{"compound": "orthorhombic lanthanum gallate", "space_group": "Pnma, orthorhombic", "system": "at the r²SCAN equilibrium geometry", "method": "G₀W₀@r2SCAN", "theoretical energy band gap [eV]": 5.86, "experiment": "band gap 4.4 eV"}
{"compound": "BGSe (BaGa4Se7)", "space_group": "Pc, monoclinic", "method": "r2SCANh", "theoretical energy band gap [eV]": 2.68, "experiment": "band gap 2.64 eV"}